Relaxed structures from a DFT study of Mg on Ce's site in CeO2 (Fm-3m)

They can include metastable forms and reference structures, such as a clean host or a free molecule. Learned potentials proposed many of the starting structures, and made any amorphous part.

A periodic cell (Ce19MgO40, charge -1, net moment 1 μB), relaxed in HSE06:
60
Lattice="-2.7188 5.4377 8.1565 8.1565 5.4377 2.7188 -8.1565 5.4377 -2.7188" pbc="T T T"
O -4.096 6.8 -1.36
O -6.733 6.871 -1.296
Ce -2.655 2.659 -0.003
Ce -5.399 5.359 0.014
Ce 0.009 5.447 0.014
Ce -2.71 8.171 0.005
O -6.781 6.811 1.339
O -4.065 4.054 1.366
O -1.36 4.085 1.369
O 1.363 4.093 1.371
O -4.063 6.782 1.381
O -1.347 6.786 1.377
O 1.353 6.835 1.358
O 4.073 6.795 1.373
O -4.109 9.511 1.353
O -1.409 9.471 1.381
O 1.386 9.58 1.376
Ce -0.067 2.751 2.746
Ce 2.711 5.447 2.726
Ce -2.722 5.456 2.728
Ce -5.442 8.165 2.719
Ce 0.003 8.21 2.693
Ce -2.666 10.862 2.698
O -9.509 9.493 4.048
O -1.381 4.106 4.075
O 1.329 4.093 4.107
O -4.074 6.8 4.079
O -1.358 6.82 4.12
O 1.392 6.811 4.078
O 4.131 6.778 4.082
O 6.88 6.805 4.098
O -6.793 9.549 4.102
O -4.067 9.511 4.087
O -1.326 9.548 4.078
O 1.386 9.523 4.086
O -4.078 12.236 4.087
O -1.353 12.263 4.101
Ce 2.746 8.146 5.438
Ce -5.417 10.876 5.441
Ce 0.013 10.906 5.436
Ce -0.028 5.453 5.484
Ce -2.712 8.13 5.479
Ce -2.731 13.624 5.476
O -4.097 6.787 6.771
O 1.377 6.819 6.792
O -6.763 9.508 6.807
O -4.045 9.503 6.812
O -1.333 9.534 6.794
O 1.367 9.529 6.787
O 4.077 9.525 6.798
O -4.082 12.217 6.814
O -1.365 12.233 6.812
O 1.353 12.267 6.784
O -1.347 6.815 6.874
Ce 0.029 8.189 8.094
Ce 2.733 10.887 8.184
Ce -0.031 13.646 8.157
O 1.361 9.53 9.512
O 4.06 9.492 9.509
Mg 5.295 10.738 10.692

A periodic cell (Ce19MgO40, charge -2), relaxed in HSE06:
60
Lattice="-2.7188 5.4377 8.1565 8.1565 5.4377 2.7188 -8.1565 5.4377 -2.7188" pbc="T T T"
O -6.78 6.809 -1.349
Mg 0.02 0.019 0.012
Ce -2.688 2.679 -0.002
Ce -5.46 5.438 -0.038
Ce -0.001 5.438 0
Ce -2.688 8.197 -0.001
O -1.356 6.796 1.35
O -4.077 4.071 1.357
O -1.357 4.083 1.351
O 1.349 4.078 1.359
O 4.067 4.086 1.375
O -6.794 6.792 1.362
O -4.077 6.803 1.36
O 1.351 6.793 1.357
O 4.069 6.795 1.373
O -4.083 9.523 1.362
O -1.374 9.499 1.383
O 1.383 9.498 1.378
Ce -0.002 2.679 2.691
Ce -2.725 5.439 2.708
Ce 2.709 5.438 2.726
Ce -5.437 8.158 2.72
Ce -0.001 8.196 2.689
Ce -2.678 10.874 2.696
O -1.372 4.082 4.068
O 1.358 4.073 4.079
O -4.079 6.792 4.075
O -1.373 6.792 4.068
O 1.359 6.805 4.078
O 4.074 6.789 4.08
O 6.78 6.82 4.104
O -9.501 9.503 4.06
O -6.791 9.523 4.077
O -4.075 9.511 4.08
O -1.344 9.519 4.089
O 1.361 9.525 4.086
O -4.075 12.243 4.079
O -1.344 12.229 4.091
Ce 2.72 8.157 5.438
Ce -5.426 10.876 5.431
Ce 0.007 10.876 5.449
Ce -0.038 5.438 5.462
Ce -2.715 8.117 5.468
Ce -2.717 13.635 5.468
O -4.097 6.813 6.784
O -1.341 6.818 6.775
O 1.366 6.79 6.797
O -6.785 9.522 6.783
O -4.067 9.516 6.798
O -1.359 9.521 6.809
O 1.36 9.509 6.8
O 4.078 9.526 6.79
O -6.787 12.233 6.784
O -4.067 12.229 6.799
O -1.361 12.235 6.809
O 1.358 12.242 6.797
Ce -0.027 8.118 8.159
Ce 2.744 10.877 8.197
Ce -0.029 13.636 8.158
O 4.05 9.491 9.492

A periodic cell (Ce19MgO40, charge -1, net moment 1 μB), relaxed in HSE06:
60
Lattice="-2.7188 5.4377 8.1565 8.1565 5.4377 2.7188 -8.1565 5.4377 -2.7188" pbc="T T T"
O -4.08 4.067 -1.358
O -6.831 6.583 -1.399
O -4.082 6.812 -1.359
Ce -2.688 2.677 0.001
Ce -5.395 5.44 0.025
Ce 0.002 5.439 0.006
Ce -2.686 8.203 0.001
O -6.779 6.809 1.346
O -4.109 9.531 1.349
O 1.329 9.723 1.323
O 1.363 3.993 1.364
O -4.059 4.07 1.378
O -1.344 4.09 1.352
O -4.058 6.808 1.378
O -1.343 6.787 1.351
O 1.363 6.881 1.364
O -1.422 9.474 1.426
Ce -0.055 2.685 2.725
Ce -2.72 5.439 2.72
Ce 2.708 5.439 2.724
Ce -5.431 8.169 2.717
Ce -0.056 8.192 2.725
Ce -2.698 10.876 2.708
O -1.378 4.075 4.049
O -1.376 6.802 4.05
O -9.457 9.473 4.019
O 1.343 4.08 4.083
O -4.085 6.795 4.094
O 1.344 6.798 4.083
O 4.048 6.786 4.068
O 6.738 6.839 4.139
O -6.77 9.524 4.086
O -4.07 9.514 4.08
O -1.338 9.519 4.112
O 1.376 9.508 4.067
O -4.071 12.241 4.08
O -1.337 12.234 4.11
Ce -0.02 5.438 5.445
Ce 2.724 8.147 5.436
Ce -5.416 10.877 5.442
Ce 0.008 10.876 5.448
Ce -2.719 8.125 5.476
Ce -2.719 13.63 5.478
O -1.307 6.837 6.741
O -4.062 6.799 6.821
O 1.384 6.791 6.806
O -4.069 9.524 6.803
O -1.355 9.529 6.818
O 1.351 9.502 6.791
O 4.072 9.521 6.813
O -4.07 12.232 6.804
O -1.355 12.222 6.817
O 1.351 12.251 6.79
Ce 0.009 8.122 8.106
Ce 0.011 13.63 8.104
Ce 2.754 10.876 8.208
O 1.365 9.528 9.515
O 4.095 9.52 9.541
O 1.365 12.226 9.514
Mg 5.351 10.893 10.765

A periodic cell (Ce19MgO40, charge +4, net moment 2 μB), relaxed in DD-RSH-CAM with forces of up to 0.17 eV/Å left:
60
Lattice="-2.7188 5.4377 8.1565 8.1565 5.4377 2.7188 -8.1565 5.4377 -2.7188" pbc="T T T"
O -4.088 4.108 -1.332
O -4.2 6.866 -1.33
Ce -2.693 2.73 -0.043
Ce 0.01 5.436 0.017
Mg -0.426 10.394 0.021
Ce -5.301 5.368 0.109
Ce -2.737 8.112 0.054
O 1.303 1.155 0.594
O -6.797 6.82 1.114
O 1.248 9.578 1.124
O 1.398 6.794 1.336
O -4.147 9.506 1.345
O 1.409 4.001 1.369
O -4.07 4.081 1.383
O -1.355 4.057 1.418
O -4.061 6.747 1.427
O -1.491 9.397 1.411
O -1.317 6.74 1.464
Ce 2.758 5.491 2.712
Ce -0.038 8.138 2.717
Ce -5.448 8.158 2.702
Ce -2.773 10.812 2.692
Ce -0.071 2.871 2.823
Ce -2.699 5.442 2.798
O 6.973 6.7 3.878
O -1.396 12.255 3.925
O 1.372 9.507 3.98
O 1.336 4.116 4.094
O 1.42 6.783 4.066
O 4.155 6.805 4.079
O -4.071 9.547 4.06
O -6.773 9.578 4.076
O -1.379 9.553 4.064
O -4.174 12.268 4.13
O -1.314 4.091 4.188
O -4.067 6.857 4.154
O -1.319 6.838 4.3
O -9.567 9.561 4.287
Ce -0.015 10.933 5.326
Ce 0.154 5.427 5.383
Ce 2.758 8.167 5.421
Ce -2.782 8.316 5.369
Ce -5.495 10.92 5.471
Ce -2.817 13.559 5.479
O 1.325 12.319 6.648
O -1.39 12.195 6.714
O 1.226 6.903 6.779
O -1.291 9.427 6.767
O -4.079 9.529 6.781
O 4.152 9.546 6.797
O 1.476 9.649 6.765
O -4.131 12.183 6.872
O -3.966 6.766 6.963
O -1.44 6.608 7.561
Ce 0.284 8.514 8.129
Ce 0.022 13.574 8.116
Ce 2.863 10.938 8.201
O 4.013 9.406 9.481
O 1.424 9.636 9.52
O 1.439 12.29 9.461

A periodic cell (Ce19MgO40, charge +3, net moment 1 μB), relaxed in DD-RSH-CAM with forces of up to 0.15 eV/Å left:
60
Lattice="-2.7188 5.4377 8.1565 8.1565 5.4377 2.7188 -8.1565 5.4377 -2.7188" pbc="T T T"
O -4.076 4.084 -1.34
O -4.166 6.822 -1.327
Ce -2.709 2.735 -0.015
Ce 0.013 5.441 0.015
Ce -2.712 8.146 0.047
Ce -5.344 5.357 0.061
Mg -0.308 10.538 0.063
O 1.281 1.236 0.602
O -6.799 6.821 1.089
O 1.319 9.479 1.213
O 1.391 6.757 1.329
O -4.122 9.51 1.348
O 1.386 4.014 1.376
O -4.09 4.098 1.367
O -1.372 4.092 1.429
O -4.06 6.768 1.442
O -1.444 9.459 1.395
O -1.325 6.782 1.457
Ce 2.754 5.463 2.702
Ce -5.44 8.148 2.711
Ce 0.009 8.192 2.671
Ce -2.747 10.826 2.68
Ce -0.074 2.849 2.801
Ce -2.707 5.468 2.795
O 6.88 6.767 3.901
O 1.413 6.796 4.044
O 1.368 9.522 4.039
O -1.399 12.256 3.952
O 1.347 4.111 4.095
O 4.123 6.81 4.086
O -9.498 9.534 4.128
O -4.057 9.524 4.064
O -1.37 9.55 4.063
O -6.762 9.558 4.079
O -4.149 12.25 4.125
O -1.313 4.081 4.186
O -4.074 6.835 4.179
O -1.336 6.827 4.312
Ce 0.165 5.456 5.369
Ce 2.739 8.175 5.425
Ce -2.764 8.298 5.387
Ce -0.015 10.919 5.364
Ce -5.486 10.898 5.465
Ce -2.836 13.538 5.451
O -1.392 12.219 6.735
O 1.339 12.278 6.654
O 1.286 6.87 6.763
O -4.073 9.545 6.783
O -1.31 9.477 6.763
O 4.122 9.531 6.789
O 1.434 9.598 6.799
O -4.122 12.209 6.859
O -4.028 6.802 6.98
O -1.429 6.668 7.462
Ce 0.178 8.373 8.147
Ce 2.807 10.88 8.198
Ce 0.022 13.557 8.166
O 4.064 9.453 9.5
O 1.407 9.569 9.516
O 1.399 12.25 9.467

A periodic cell (Ce19MgO40, charge +2), relaxed in DD-RSH-CAM with forces of up to 0.13 eV/Å left:
60
Lattice="-2.7188 5.4377 8.1565 8.1565 5.4377 2.7188 -8.1565 5.4377 -2.7188" pbc="T T T"
O -4.04 4.082 -1.32
O -4.266 6.802 -1.336
Ce 0.015 5.457 0.021
Ce -2.695 2.781 0.094
Ce -5.357 5.318 0.08
Ce -2.669 8.206 0.066
Mg 0.08 10.21 0.053
O -6.796 6.791 1.017
O -1.352 9.511 1.346
O 1.379 3.968 1.392
O -4.062 4.07 1.384
O 4.118 4.108 1.38
O -1.365 4.19 1.356
O 1.493 6.747 1.369
O -4.024 6.794 1.44
O -1.271 6.838 1.446
O -4.066 9.533 1.355
O 1.415 9.47 1.445
Ce 2.756 5.46 2.737
Ce -5.405 8.168 2.703
Ce 0.055 8.17 2.741
Ce -2.684 10.935 2.657
Ce -0.128 2.785 2.759
Ce -2.687 5.508 2.784
O 4.038 6.813 4.049
O -4.066 9.568 4.035
O -1.346 9.583 4.021
O -1.329 4.099 4.07
O 1.363 4.093 4.143
O 1.381 6.773 4.079
O -4.085 6.86 4.146
O -9.424 9.427 4.086
O -6.729 9.541 4.115
O -4.169 12.267 4.108
O -1.344 6.832 4.25
O 1.381 9.504 4.176
O -1.363 12.265 4.189
O 6.646 7.001 4.278
Ce -2.739 8.378 5.292
Ce 0.082 5.344 5.408
Ce 0 10.915 5.416
Ce 2.713 8.133 5.466
Ce -5.475 10.901 5.483
Ce -2.734 13.595 5.496
O 1.335 12.272 6.631
O -1.289 9.434 6.748
O 1.166 6.835 6.786
O -4.063 9.578 6.762
O 4.135 9.556 6.802
O -3.715 6.87 6.912
O 1.444 9.554 6.882
O -1.392 12.17 6.852
O -4.139 12.252 6.862
O -2.33 6.58 6.97
Ce 0.052 13.592 8.144
Ce 0.129 8.318 8.193
Ce 2.81 10.826 8.155
O -1.789 6.675 8.269
O 4.112 9.505 9.507
O 1.626 12.256 9.461

A periodic cell (Ce19MgO40, charge +1, net moment 1 μB), relaxed in DD-RSH-CAM with forces of up to 0.14 eV/Å left:
60
Lattice="-2.7188 5.4377 8.1565 8.1565 5.4377 2.7188 -8.1565 5.4377 -2.7188" pbc="T T T"
O -4.036 4.069 -1.337
O -4.253 6.81 -1.347
Ce -2.645 2.679 -0.017
Ce 0 5.446 0.021
Ce -5.356 5.298 0.084
Ce -2.718 8.174 0.06
Mg -0.067 10.224 0.059
O -6.8 6.783 1.043
O -1.368 4.117 1.347
O 1.388 3.949 1.384
O -4.081 4.077 1.394
O 4.135 4.124 1.39
O -4.06 6.778 1.383
O 1.36 6.751 1.381
O -4.104 9.519 1.368
O -1.389 9.456 1.376
O 1.377 9.489 1.436
O -1.34 6.792 1.467
Ce 2.738 5.478 2.731
Ce -5.436 8.157 2.686
Ce -2.671 10.907 2.682
Ce -0.139 2.773 2.769
Ce -2.715 5.471 2.754
Ce 0.01 8.162 2.768
O -4.072 6.832 4.037
O -1.367 9.56 4.048
O -1.349 4.09 4.063
O 1.329 4.084 4.138
O 1.394 6.775 4.079
O 4.102 6.794 4.061
O -9.479 9.481 4.072
O -6.775 9.549 4.109
O -4.095 9.52 4.079
O -4.108 12.246 4.103
O 6.79 6.877 4.203
O 1.365 9.491 4.167
O -1.369 12.261 4.166
O -1.343 6.817 4.293
Ce 0.07 5.351 5.422
Ce -2.829 8.27 5.371
Ce -0.027 10.895 5.426
Ce 2.745 8.134 5.47
Ce -5.473 10.905 5.46
Ce -2.753 13.616 5.505
O -4.14 6.957 6.683
O 1.335 12.283 6.659
O 1.32 6.84 6.79
O -1.307 9.523 6.769
O 4.117 9.544 6.827
O -4.049 9.601 6.787
O 1.422 9.568 6.855
O -1.401 12.223 6.854
O -4.154 12.26 6.862
O -1.363 6.825 7.108
Ce 0.179 8.364 8.166
Ce 2.818 10.931 8.206
Ce -0.013 13.604 8.154
O -1.666 6.529 8.325
O 4.09 9.511 9.535
O 1.347 12.232 9.488

A periodic cell (Ce19MgO40), relaxed in DD-RSH-CAM with forces of up to 0.12 eV/Å left:
60
Lattice="-2.7188 5.4377 8.1565 8.1565 5.4377 2.7188 -8.1565 5.4377 -2.7188" pbc="T T T"
O -4.027 4.063 -1.334
O -4.227 6.797 -1.32
Ce -2.658 2.668 -0.001
Ce 0 5.446 0.027
Ce -2.709 8.189 0.046
Mg -0.015 10.378 0.029
Ce -5.358 5.31 0.068
O -6.796 6.786 1.028
O 1.374 3.954 1.406
O -4.088 4.077 1.387
O -1.37 4.134 1.365
O 4.112 4.099 1.384
O 1.347 6.742 1.399
O -4.063 6.782 1.415
O -1.353 6.818 1.428
O -4.086 9.513 1.373
O -1.366 9.497 1.372
O 1.399 9.476 1.444
Ce 2.722 5.453 2.738
Ce -5.425 8.17 2.706
Ce -2.674 10.9 2.705
Ce -0.127 2.782 2.778
Ce -2.713 5.483 2.759
Ce -0.002 8.172 2.754
O -1.35 4.09 4.081
O -4.074 6.818 4.07
O 1.378 6.784 4.101
O 4.081 6.786 4.062
O -9.481 9.477 4.074
O -6.791 9.534 4.122
O -4.108 9.513 4.095
O -1.367 9.547 4.069
O -4.073 12.245 4.096
O 1.343 4.085 4.155
O -1.36 6.809 4.197
O 6.748 6.901 4.245
O 1.362 9.501 4.158
O -1.349 12.254 4.188
Ce -2.802 8.209 5.437
Ce -0.022 10.881 5.439
Ce 0.038 5.388 5.475
Ce 2.74 8.137 5.47
Ce -5.451 10.887 5.46
Ce -2.739 13.62 5.508
O -4.178 6.921 6.713
O 1.343 12.264 6.657
O 1.39 6.807 6.816
O -1.331 6.857 6.832
O 1.39 9.527 6.838
O 4.103 9.538 6.828
O -4.044 9.569 6.808
O -1.329 9.569 6.797
O -4.138 12.252 6.842
O -1.395 12.245 6.873
Ce 0.099 8.26 8.138
O -1.572 6.622 8.225
Ce 2.777 10.9 8.203
Ce -0.022 13.61 8.166
O 4.085 9.511 9.536
O 1.326 12.219 9.49

A periodic cell (Ce19MgO40, charge -1, net moment 1 μB), relaxed in DD-RSH-CAM with forces of up to 0.12 eV/Å left:
60
Lattice="-2.7188 5.4377 8.1565 8.1565 5.4377 2.7188 -8.1565 5.4377 -2.7188" pbc="T T T"
O -4.095 6.796 -1.36
O -6.724 6.878 -1.284
Ce -2.65 2.655 0.001
Ce -5.385 5.341 0.025
Ce 0.012 5.447 0.018
Ce -2.716 8.175 0.005
O -6.783 6.81 1.342
O -4.067 4.059 1.372
O -1.362 4.091 1.376
O 1.362 4.094 1.37
O -4.06 6.788 1.381
O -1.345 6.789 1.375
O 1.352 6.827 1.355
O 4.071 6.792 1.376
O -4.109 9.515 1.35
O -1.405 9.475 1.373
O 1.407 9.545 1.4
Ce 2.707 5.442 2.724
Ce -2.726 5.468 2.732
Ce -5.444 8.166 2.716
Ce 0.007 8.215 2.688
Ce -2.662 10.861 2.692
Ce -0.081 2.759 2.759
O -1.385 4.104 4.079
O 1.328 4.093 4.113
O -4.075 6.802 4.079
O -1.358 6.816 4.117
O 1.394 6.81 4.074
O 4.128 6.781 4.084
O 6.861 6.82 4.107
O -9.515 9.497 4.053
O -6.796 9.547 4.105
O -4.067 9.512 4.085
O -1.324 9.548 4.073
O 1.385 9.521 4.096
O -4.081 12.236 4.088
O -1.355 12.261 4.101
Ce 2.747 8.137 5.438
Ce -5.415 10.873 5.442
Ce 0.015 10.909 5.432
Ce -0.032 5.453 5.488
Ce -2.71 8.129 5.478
Ce -2.734 13.62 5.477
O -4.098 6.789 6.77
O 1.377 6.815 6.792
O -6.754 9.505 6.81
O -4.041 9.505 6.814
O -1.332 9.54 6.789
O 1.368 9.526 6.786
O 4.077 9.525 6.799
O -4.083 12.221 6.815
O -1.364 12.236 6.814
O 1.355 12.263 6.786
O -1.335 6.831 6.854
Ce 0.039 8.195 8.078
Ce 2.731 10.891 8.184
Ce -0.033 13.649 8.162
O 1.363 9.527 9.507
O 4.055 9.491 9.499
Mg 5.271 10.722 10.651

A periodic cell (Ce19MgO40, charge -2), relaxed in DD-RSH-CAM with forces of up to 0.17 eV/Å left:
60
Lattice="-2.7188 5.4377 8.1565 8.1565 5.4377 2.7188 -8.1565 5.4377 -2.7188" pbc="T T T"
O -6.772 6.814 -1.339
Mg 0.025 0.022 0.013
Ce -2.682 2.676 -0.002
Ce -5.454 5.437 -0.043
Ce 0.001 5.439 0.001
Ce -2.682 8.201 -0.002
O -1.357 4.087 1.349
O -1.356 6.795 1.349
O -4.08 4.067 1.358
O 1.35 4.08 1.359
O 4.062 4.086 1.381
O -6.795 6.789 1.361
O -4.078 6.807 1.362
O 1.349 6.791 1.359
O 4.068 6.795 1.378
O -4.083 9.526 1.36
O -1.387 9.495 1.391
O 1.393 9.49 1.39
Ce -0.003 2.678 2.684
Ce -2.727 5.438 2.7
Ce 2.7 5.439 2.728
Ce -5.437 8.157 2.719
Ce -0.003 8.2 2.684
Ce -2.674 10.877 2.702
O -1.377 4.081 4.066
O 1.361 4.07 4.081
O -4.078 6.789 4.074
O -1.379 6.791 4.065
O 1.36 6.811 4.08
O 4.072 6.786 4.079
O 6.77 6.825 4.111
O -9.488 9.497 4.051
O -6.791 9.525 4.078
O -4.08 9.507 4.077
O -1.34 9.52 4.093
O 1.36 9.529 4.087
O -4.078 12.249 4.078
O -1.338 12.229 4.094
Ce 2.72 8.157 5.438
Ce -5.417 10.876 5.43
Ce -0.044 5.438 5.455
Ce -2.717 8.114 5.473
Ce 0.01 10.876 5.458
Ce -2.717 13.637 5.475
O -4.105 6.818 6.773
O -1.33 6.824 6.767
O 1.367 6.785 6.799
O -6.782 9.523 6.777
O -4.066 9.518 6.8
O -1.361 9.524 6.808
O 1.363 9.503 6.798
O 4.08 9.529 6.788
O -6.785 12.233 6.779
O -4.068 12.225 6.801
O -1.361 12.233 6.808
O 1.361 12.246 6.794
Ce -0.033 8.117 8.159
Ce 2.738 10.874 8.203
Ce -0.035 13.636 8.159
O 4.041 9.483 9.481

A periodic cell (Ce19MgO40, charge -1, net moment 1 μB), relaxed in DD-RSH-CAM with forces of up to 0.12 eV/Å left:
60
Lattice="-2.7188 5.4377 8.1565 8.1565 5.4377 2.7188 -8.1565 5.4377 -2.7188" pbc="T T T"
O -4.083 4.069 -1.361
O -6.831 6.584 -1.398
O -4.081 6.81 -1.36
Ce -2.691 2.678 0.007
Ce -5.399 5.444 0.016
Ce 0.006 5.439 0.009
Ce -2.687 8.205 0.007
O -6.777 6.808 1.346
O -4.113 9.532 1.35
O 1.327 9.719 1.323
O 1.364 3.996 1.364
O -4.063 4.077 1.381
O -1.348 4.095 1.354
O -4.062 6.804 1.381
O -1.348 6.781 1.355
O 1.365 6.885 1.364
O -1.432 9.46 1.439
Ce -0.056 2.686 2.723
Ce -2.724 5.437 2.722
Ce 2.708 5.439 2.726
Ce -5.429 8.171 2.713
Ce -0.061 8.185 2.729
Ce -2.698 10.877 2.706
O -1.371 4.071 4.042
O -1.371 6.805 4.044
O -9.446 9.458 4.009
O 1.343 4.082 4.089
O -4.081 6.797 4.097
O 1.343 6.794 4.09
O 4.042 6.787 4.069
O 6.726 6.853 4.148
O -6.765 9.525 4.084
O -4.073 9.514 4.08
O -1.338 9.519 4.114
O 1.376 9.508 4.065
O -4.074 12.24 4.08
O -1.336 12.231 4.11
Ce 2.724 8.146 5.434
Ce -5.414 10.878 5.443
Ce 0.01 10.874 5.443
Ce -0.02 5.436 5.453
Ce -2.716 8.128 5.479
Ce -2.715 13.628 5.479
O -1.298 6.851 6.731
O -4.071 6.807 6.811
O 1.386 6.788 6.805
O -4.068 9.524 6.806
O -1.353 9.533 6.816
O 1.346 9.491 6.792
O 4.075 9.519 6.817
O -4.066 12.234 6.808
O -1.351 12.215 6.813
O 1.346 12.26 6.791
Mg -2.815 5.464 8.03
Ce 0.011 8.125 8.106
Ce 0.018 13.622 8.098
Ce 2.752 10.876 8.206
O 1.378 9.53 9.519
O 4.089 9.517 9.53
O 1.377 12.224 9.517
